Calculated properties

[RPBE] fcc Ni: magnetic moment = 0.66 μB per atom; vs observed: saturation moment per atom 0.6 μB (fcc)
[DFT (PBEsol)] TiSi in Cmmm, at 5 GPa (remark: without LO-TO splitting): top zone-centre optical mode = 385 cm^-1
[DFT (r2SCAN)] orthorhombic In1 N2 Sc1 in Pmmm, orthorhombic (remark: doubtful: it includes the strain energy of another functional's geometry): ΔHf = -1.06 eV per atom
[DFT (PBE)] tetragonal Hf1 N2 Zr1 in P4/mmm, tetragonal: bulk elastic modulus = 260 GPa
[hybrid DFT (HSE06)] Ga2 S1 Se1, isolated sheet (remark: doubtful): electron affinity = 3.53 eV
[PBE+D3(BJ)] CuInGeSe4 in I-4, +2% biaxial strain in the (001) plane, other dimensions held: calculated band gap Eg = 0.53 eV; vs observed: unstrained CuInGeSe4 (tetragonal): band gap 1.26 eV
[DFT (PBE)] trigonal S2 Sn3 Te1 in P-3m1, trigonal, using the Pb3S2Te cell parameters: wavenumber of the lowest-lying optical phonon at the Brillouin zone centre (negative if imaginary) = -95.15 cm^-1
[DFT (PBE)] monoclinic Cd3 Se1 Te2 in Cm, monoclinic, uniaxial strain ε = +0.5% along [001]: average electron effective mass = 0.06 mₑ
[DFT (PBEsol)] hexagonal Al1 C2 In1 Zr4 in P-6m2, hexagonal: N(E) within ~0.2 eV of EF = 0.309 states/eV per atom
[HSE06@PBE] orthorhombic tridymite (SiO2) in C2221, orthorhombic, uniaxial strain ε = +1.5% along [010]: calculated Eg^dir = 7.388 eV; vs observed: unstrained SiO2 (P42/mnm): optical gap 8.75 eV (single crystal, 290 K, optical absorption threshold)
[DFT (PBE)] beta-Sn in I41/amd, tetragonal, under biaxial strain of -1% in the (001) plane (remark: doubtful): strain-induced change in total energy = 1.801 meV/atom
[PBE+D3(BJ)] Ga4P2AsSb in P-42m: S-wave velocity of the polycrystalline material = 2.953 km s⁻¹, Debye temperature from elastic constants = 341.0 K
[DFT (LDA)] Cu2SnS3 in Cc, -2.4% uniaxial strain along [010]: V/N = 18.8 Å³ per atom; vs observed: unstrained Cu2SnS3 (Cc): volume 20.06 Å³/atom (293 K, diffraction)
[DFT (r2SCAN)] CaCuP in P63/mmc, +1.5% biaxial strain in the (0001) plane: V/N = 18.7 Å³ per atom
[DFT (PBE)] LuBi2O4Cl in P4/mmm, -0.5% biaxial strain in the (001) plane (remark: without LO-TO splitting): top zone-centre optical mode = 540 cm^-1
[DFT (PBEsol)] In2Ga3AsN4 in P1, +0.8% uniaxial strain along [001]: unit-cell edge length a = 4.956 Å, unit cell dimension b = 5.922 Å, cell length c = 6.030 Å, crystal density = 6.397 g/cm3, nearest-neighbor distance averaged over all atoms = 2.051 Å, shortest As–X distance (X in the first shell) = 2.373 Å
[PET-OMat-S (machine-learned potential)] cubic Hg1 Li1 Mg1 Nd1 in F-43m, cubic (remark: not the ground state): bulk elastic modulus = 39 GPa
[LAK] VRh3 in Pm-3m: calculated band gap Eg = 0.00 eV
[SevenNet-0 (machine-learned potential)] tetragonal Bi2 Sr1 V1 in I4/mmm, tetragonal, under biaxial strain of -1% in the (001) plane: strain-induced change in total energy = 1.397 meV/atom, average in-plane stress (tensile positive) = -0.742 GPa
[DFT (r2SCAN)] monoclinic O8 Si3 Sn1 in C2/m, monoclinic, under biaxial strain of +0.5% in the (100) plane: directionally averaged hole effective mass (harmonic mean) = 1.333 mₑ, strain-induced change in total energy = 0.645 meV/atom, average in-plane stress (tensile positive) = 2.701 GPa
[PBE+D3(BJ)] CdI2-type MgI2, under biaxial strain of +2% in the (0001) plane: unit-cell edge length a = 4.204 Å, cell length c = 6.748 Å, crystal density = 4.472 g/cm3, nearest-neighbor distance averaged over all atoms = 2.933 Å, shortest I–X distance (X in the first shell) = 2.933 Å, distance from I to its farthest first-shell neighbor = 2.933 Å; vs observed: unstrained MgI2 (CdI2 type, P-3m1): a = 4.15 Å; unstrained MgI2 (P-3m1): density 4.43 g/cm³ (298 K)
[rigid-ion Morse (force field)] BaCaZr2O6 in Amm2 (remark: without LO-TO splitting): top zone-centre optical mode = 910 cm^-1
[optB88-vdW] trigonal Hf1 Te6 Ti1 V1 in P3m1, trigonal, using the HfZrVTe6 cell parameters: magnetic moment = 0.14 μB per atom
[PET-OMat-S (machine-learned potential)] ilmenite-type LiNbO3, under biaxial strain of +2.4% in the (0001) plane: V/N = 12.1 Å³ per atom; vs observed: unstrained LiNbO3 (R-3): volume 11.26 Å³/atom (diffraction)
[hybrid DFT (HSE06)] trigonal Cl1 Cu1 Lu1 N1 in P3m1, trigonal: calculated band gap Eg = 3.14 eV
[DFT (PBE)] monoclinic Co1 Pd1 Si4 Ti2 in Pm, monoclinic, at 3 GPa: calculated band gap Eg = 0.00 eV
[DFT (r2SCAN)] rhombohedral Al2 Ga1 In1 O6 in R3, rhombohedral: average electron effective mass = 0.32 mₑ
[GLLB-SC] tetragonal Ba6 Ge1 O10 Si1 in I-42m, tetragonal: average electron effective mass = 0.56 mₑ
[PET-MAD-S 1.6 (machine-learned potential)] hexagonal N2 Nb1 Ta1 in P-6m2, hexagonal: V/N = 10.8 Å³ per atom
[SCAN] orthorhombic Al2 As1 Ga2 P3 in Amm2, orthorhombic, under +3.6% shear between [001] and [010]: directionally averaged hole effective mass (harmonic mean) = 0.293 mₑ, strain-induced change in total energy = 5.688 meV/atom, shearing stress = 2.385 GPa
[PET-OMat-S (machine-learned potential)] tetragonal Ba1 Bi2 Pb1 in P4/mmm, tetragonal (remark: without LO-TO splitting): top zone-centre optical mode = 105 cm^-1
[DFT (LDA)] cubic Cu2 S1 in Pn-3m, cubic: V/N = 18.7 Å³ per atom; vs observed: Cu2 S1 (P43212): volume 15.02 Å³/atom (diffraction)